Calculated properties

## Sc2HfS4 (Cmmm), (010) surface
DFT-r2SCAN results
surface energy γ: 0.57 J m⁻²

## Pt2SrAs2 (P21/c), (3 0 -2) surface
r2SCAN+rVV10 results
surface energy γ: 0.90 J m⁻²

## PbCa3Se4 (Pmmm)
HSEsol results
remark: without LO-TO splitting
highest Γ-point phonon frequency: 220 cm^-1

## MgHgF4 (P21/c), (11-1) surface
DFT-r2SCAN results
surface energy γ: 0.53 J m⁻²

## PtTe (R-3m)
vdW-DF-cx results
volume: 22.6 Å³ per atom
measured: volume = 22.65 Å³/atom (diffraction)

## HfSe2S (P21/m), (1 0 0) surface
r2SCAN+rVV10 results
surface energy γ: 0.33 J m⁻²

## CrY3O6 (R-3)
DFT-HSE06 results
calculated min. direct gap: 5.04 eV
calculated energy gap including spin-orbit interaction: 4.86 eV

## PbZn2SiAs4 (I-4)
DFT-r2SCAN results
E_form: -0.19 eV atom⁻¹

## SbSiTe3 (R-3)
r2SCAN+rVV10 results
volume: 32.4 Å³ per atom

## MnSb3 (Im-3), j: 0.2, double counting: fixed, bands: r2scan, kelvin: 600
r2SCAN+DMFT at 600 K with J = 0.2 eV and a fixed double counting results
relative change in resistivity for a tenfold reduction in the assumed scattering rate: 14 %
thermoelectric power factor S²σ of the paramagnetic phase at 600 K from DMFT: 1.9 μW/(cm K²)
electronic contribution to the thermal conductivity of the paramagnetic phase at 600 K (DMFT): 3.2 W/mK

## ZrSnO4 (P2/c)
r2SCANh results
clamped-ion dielectric permittivity ε(∞): 4.17
lowest Γ-point optical vibrational wavenumber: 138 cm^-1
highest phonon frequency at Γ with the non-analytical term correction: 768 cm^-1

## MgAg2SiO4 (I-4)
r2SCAN+rVV10 results
bulk modulus: 117 GPa